crystal; space group; case; theory; remark; result; lab value
NbRuRhAl; P4mm; -; GGA-PBEsol; -; softest optical mode frequency at q = 0 (negative if unstable) 134.4 cm-1; -
Sb2ScAlO6; R3m; +1.5% shear strain between [1-100] and [0001]; GGA-PBEsol; -; "softest optical mode frequency at q = 0 (negative if unstable) 42.66 cm-1; average electronic part of the relative permittivity 5.111; mean long-wavelength refractive index 2.261"; -
AuFe₂Ni₃; P4/mmm, No. 123; on the lattice of Fe2Ni3Cu; GGA-PBEsol; -; softest optical mode frequency at q = 0 (negative if unstable) 86.60 cm-1; -
high-pressure clinoenstatite (MgO₃Si); C2/c, No. 15; at 4 GPa; r²SCAN; -; softest optical mode frequency at q = 0 (negative if unstable) 172.2 cm-1; -
AgScSnZn; Pmmm, No. 47; -; HSE; -; softest optical mode frequency at q = 0 (negative if unstable) 74.41 cm-1; -
Ge₃La₂S₆; R3m, No. 160; -; rVV10; -; softest optical mode frequency at q = 0 (negative if unstable) 27.78 cm-1; -
GaIr₂Ti; I4/mmm, No. 139; -; r²SCAN; -; "softest optical mode frequency at q = 0 (negative if unstable) 117.8 cm-1; basal-plane resistivity due to electron-phonon scattering at 300 K 60.84 μΩ·cm; phonon resistivity ρ_ph parallel to c at T = 300 K 6.571 μΩ·cm; electron-phonon coupling strength λ 0.325; electronic mean free path ℓ at 300 K 12.08 nm"; -
wurtzite CdTe; P6₃mc, No. 186; at 4 GPa; Stillinger-Weber (force field); -; softest optical mode frequency at q = 0 (negative if unstable) 48.38 cm-1; -
Br₃GaRb; C2/m, No. 12; -; r²SCAN; -; "softest optical mode frequency at q = 0 (negative if unstable) 22.21 cm-1; average electronic part of the relative permittivity 2.866; mean long-wavelength refractive index 1.693"; -
Sr2MgIn3; Cm; -; MACE-MPA-0 (machine-learned potential); -; softest optical mode frequency at q = 0 (negative if unstable) 56.44 cm-1; -
In₂Mg₂Se₅; P3̄m1, No. 164; -; PET-MAD-S 1.6+D3(BJ) (machine-learned potential); -; "softest optical mode frequency at q = 0 (negative if unstable) 26.11 cm-1; directionally averaged lattice thermal conductivity κ_L at 300 K 4.136 W m-1 K-1; lattice contribution to the thermal conductivity normal to the c axis at 300 K 5.554 W m-1 K-1; c-axis lattice thermal conductivity at 300 K 1.300 W m-1 K-1; isotropic average of the lattice thermal conductivity tensor at 300 K in the absence of isotopic disorder 4.199 W m-1 K-1"; -
CdCl₆V₂; C2/m, No. 12; -; rVV10; not the ground state; softest optical mode frequency at q = 0 (negative if unstable) 45.24 cm-1; -
Br₆CaK₂Pb; R3, No. 146; -; LC-ωPBE+SOC; -; softest optical mode frequency at q = 0 (negative if unstable) 39.00 cm-1; -
AcSBr; P4/nmm; -; GGA-PBEsol; -; "softest optical mode frequency at q = 0 (negative if unstable) 62.49 cm-1; average electronic part of the relative permittivity 5.027; mean long-wavelength refractive index 2.242; refractive index difference n_e − n_o -0.096"; -
Cu₂MgO₄Si; C2/m, No. 12; -; r2SCAN+D3(BJ); -; "softest optical mode frequency at q = 0 (negative if unstable) 115.3 cm-1; average electronic part of the relative permittivity 5.296; mean long-wavelength refractive index 2.301"; -
TiIrGe; P-6m2; -; r²SCAN; -; softest optical mode frequency at q = 0 (negative if unstable) 112.3 cm-1; -
HfPtSi; F4̄3m, No. 216; -; MACE-MPA-0 (machine-learned potential); -; softest optical mode frequency at q = 0 (negative if unstable) 174.1 cm-1; -
AuNb₄; I4/m, No. 87; -; GGA-PBEsol; -; softest optical mode frequency at q = 0 (negative if unstable) 109.6 cm-1; -
Cd₂PbTe₃; Cc, No. 9; -; PET-OMat-S (machine-learned potential); doubtful: it relaxed to a cell whose proportions differ from the given one's by over 8%; softest optical mode frequency at q = 0 (negative if unstable) 23.07 cm-1; -
HfO₇Si₂Ta; C2, No. 5; -; CHGNet 0.3.0 (machine-learned potential); -; softest optical mode frequency at q = 0 (negative if unstable) -57.46 cm-1; -
SnReS3Se; P3m1; -; rVV10; -; softest optical mode frequency at q = 0 (negative if unstable) 24.53 cm-1; -
Bi₂SnZn; R3m, No. 160; -; PET-MAD-S 1.6 (machine-learned potential); -; softest optical mode frequency at q = 0 (negative if unstable) 28.87 cm-1; -
β-N₄Si₃; -; +3.38% shear strain between [0001] and [1-100]; GGA-PBEsol; -; "softest optical mode frequency at q = 0 (negative if unstable) 174.2 cm-1; average electronic part of the relative permittivity 4.324; mean long-wavelength refractive index 2.079"; "unstrained N4Si3 (P63/m): electronic permittivity = 4; unstrained N4Si3 (β, P63/m): refractive index = 2.05 (at 589 nm, in the basal plane)"
Ag₂Cl₃Cs; Immm, No. 71; -; r²SCAN; -; softest optical mode frequency at q = 0 (negative if unstable) 32.40 cm-1; -